Simulation summary

Compound  Space group  Case  Method  Remark  Result  expt.
Hf$_{0.25}$Zr$_{0.75}$O$_2$:Ti (Pca2₁, Ti on 3.12% of cation sites)  -  stress-free, one quasi-random Zr24Hf7TiO64 cell  r2SCAN meta-GGA  not checked against measurements  cell length a 5.276 Å; b 5.052 Å; c 5.082 Å  -
(111)-stacked superlattice of perovskite-structured BaTiO$_3$ and BaSnO$_3$  -  3 and 1 cation planes in turn, stress-free, space group C2, pseudocubic axes a ≤ b ≤ c  GGA-PBEsol  not checked against measurements  a-axis length 4.003 Å; lattice constant b 4.017 Å; lattice constant c 4.017 Å; volume per f.u. 64.61 Å3; average bond angle at the anions bridging octahedra 176.7 degrees  -
rutile TiO2 with 1 Nd for Ti and 1 Ta for Ti in 16 formula units  -  lowest arrangement found, stress-free, space group Cm, the ideal rutile cell's axes a ≤ b  DFT-LDA  not checked against measurements; the rutile cell is partly reconstructed; the rutile cell can't hold a distortion that may lower it  a-axis length 4.590 Å; lattice constant b 4.590 Å; lattice constant c 2.980 Å; volume per f.u. 31.39 Å3; max. cell-angle deviation from 90° 0.4 degrees  -
B1-phase ZnO with Li occupying 16.7% and Y occupying 16.7% of cation sites  -  stress-free, one quasi-random Zn32Li8Y8O48 cell  DFT-LDA  not checked against measurements  cell length a 4.308 Å  -
orthorhombic niobium boride (Nb$_3$B$_4$)  Immm, orthorhombic  -  RPBE  -  cell length a 3.1631 Å; lattice constant b 3.3248 Å; lattice constant c 14.1851 Å  a = 3.137, b = 3.305, c = 14.82 Å (diffraction, on the paper's own axes)
perovskite BaTiO$_3$:La,Sc (4 La_Ba + 4 Sc_Ti per 8 f.u.)  -  one quasi-random cell, stress-free, space group Cc, pseudocubic axes a ≤ b ≤ c  r2SCAN+rVV10  not checked against measurements  a-axis length 4.011 Å; lattice constant b 4.011 Å; lattice constant c 4.038 Å; volume per f.u. 64.97 Å3; average bond angle at the anions bridging octahedra 163.3 degrees; max. cell-angle deviation from 90° 0.3 degrees  -
layered hexagonal (held flat) AlN with Mg on 16.7% of the cation sites and Zr on 16.7% of the cation sites  -  clamped to the wurtzite phase's (0001) plane at 0% biaxial strain, one quasi-random Al32Mg8Zr8N48 cell  GGA-PBEsol  not checked against measurements  cell length a 3.251 Å; c 4.523 Å  -
anatase-type TiO$_2$–SiO$_2$ superlattice with (001) stacking  -  5 and 1 cation planes in turn, stress-free, space group I-4m2, the ideal anatase cell's axes a ≤ b  r2SCAN+rVV10  not checked against measurements; functionals give different space groups  a-axis length 3.708 Å; lattice constant b 3.708 Å; lattice constant c 9.533 Å; volume per f.u. 32.77 Å3  -
vacancy-compensated Ga-doped Pca2₁ Hf$_{0.25}$Zr$_{0.75}$O$_2$, Ga on 12.5% of cation sites and vacancies on 3.12% of O sites  -  stress-free, one quasi-random Zr21Hf7Ga4O62 cell  HSE06 hybrid DFT  not checked against measurements; the polar phase is strongly distorted  cell length a 5.270 Å; b 5.030 Å; c 5.075 Å  -
B1-phase AlN with B occupying 8.33% and Y occupying 8.33% of cation sites  -  stress-free, one quasi-random Al40B4Y4N48 cell  r2SCAN meta-GGA  not checked against measurements  cell length a 4.159 Å  -
zinc blende GaN with Li on 8.33% of the cation sites and P on 8.33% of the cation sites  -  stress-free, one quasi-random Ga40Li4P4N48 cell  r2SCAN meta-GGA  not checked against measurements  cell length a 4.463 Å  -
perovskite PbTiO3 with 2 Zr for Ti in 8 formula units  -  one quasi-random cell, stress-free, space group P4mm, pseudocubic axes a ≤ b ≤ c  DFT-LDA  not checked against measurements; functionals give different forms of the perovskite cell  a-axis length 3.900 Å; lattice constant b 3.900 Å; lattice constant c 4.177 Å; volume per f.u. 63.52 Å3; average bond angle at the anions bridging octahedra 166.4 degrees  -
orthorhombic rhodium silicide (Rh$_2$Si)  Pnma, orthorhombic  Co2Si-type structure, axes b < a < c  r2SCAN meta-GGA  -  cell length a 5.464 Å; lattice constant b 3.922 Å; lattice constant c 7.359 Å  a = 5.41, b = 3.93, c = 7.38 Å (X-ray diffraction, on the paper's own axes)
N-substituted o-HfO$_2$ (Pca2₁, polar) with N on 3.12% of anion sites and compensating vacancies on 1.56% of O sites  -  (001) film at -2% biaxial strain, Hf32O61N2 cell  DFT-LDA  not checked against measurements  cell length a 5.075 Å; b 4.880 Å; c 5.088 Å  -
strontium and zirconium co-doped AlN, hexagonal BN-like polymorph with planarity enforced, 12.5% and 12.5% of cation sites respectively  -  stress-free, one quasi-random Al36Sr6Zr6N48 cell  GGA-PBEsol  not checked against measurements  cell length a 3.524 Å; c 4.294 Å  -
zinc blende AlN with Mg on 6.25% of the cation sites and Mo on 2.08% of the cation sites  -  stress-free, one quasi-random Al44Mg3MoN48 cell  r2SCAN meta-GGA  not checked against measurements  cell length a 4.398 Å  -
h-BN-like ZnO with 2.08% Sn and 2.08% compensating vacancies on the cation sublattice, constrained to be planar  -  stress-free, one quasi-random Zn46SnO48 cell  DFT-LDA  not checked against measurements  cell length a 3.370 Å; c 4.449 Å  -
tetragonal TiO$_2$ (titanium dioxide)  P4$_2$/mnm, tetragonal  rutile-type structure  RPBE  -  cell length a 4.687 Å; lattice constant c 2.979 Å  a = 4.58, c = 2.95 Å (rutile)
layered hexagonal (held flat) AlN with Ca on 8.33% of the cation sites and Ti on 8.33% of the cation sites  -  clamped to the wurtzite phase's (0001) plane at +3% biaxial strain, one quasi-random Al40Ca4Ti4N48 cell  DFT-LDA  not checked against measurements  cell length a 3.257 Å; c 4.282 Å  -
a (111) superlattice of rock-salt MgO and BeO  -  4 and 2 cation planes in turn, stress-free, space group P21/m, pseudocubic axes a ≤ b ≤ c  GGA-PBEsol  not checked against measurements  a-axis length 3.995 Å; lattice constant b 3.995 Å; lattice constant c 4.445 Å; volume per f.u. 17.72 Å3; max. cell-angle deviation from 90° 2.3 degrees  -
Li/B co-doped zinc-blende ZnO (4.17% Li and 4.17% B, as fractions of cation sites)  -  stress-free, one quasi-random Zn44Li2B2O48 cell  r2SCAN meta-GGA  not checked against measurements  cell length a 4.500 Å  -
magnesium and titanium co-doped GaN, hexagonal BN-like polymorph with planarity enforced, 16.7% and 16.7% of cation sites respectively  -  clamped to the wurtzite phase's (0001) plane at +2% biaxial strain, one quasi-random Ga32Mg8Ti8N48 cell  r2SCAN meta-GGA  not checked against measurements  cell length a 3.300 Å; c 4.685 Å  -
180° domain wall on the (10$\bar{1}$0) plane in wurtzite Ga$_{0.833}$La$_{0.167}$N  -  the zigzag inversion boundary IDB*, one random arrangement of 216 sites  r2SCAN+rVV10  -  lattice parameter a of a single domain 3.313 Å; cell length c (monodomain) 5.339 Å  -
polar orthorhombic (Pca21) ZrO2 with Y on 3.12% of the cation sites and H on 1.56% of the anion sites  -  stress-free, one quasi-random Zr31YO63H cell  r2SCAN meta-GGA  not checked against measurements  cell length a 5.289 Å; b 5.079 Å; c 5.107 Å  -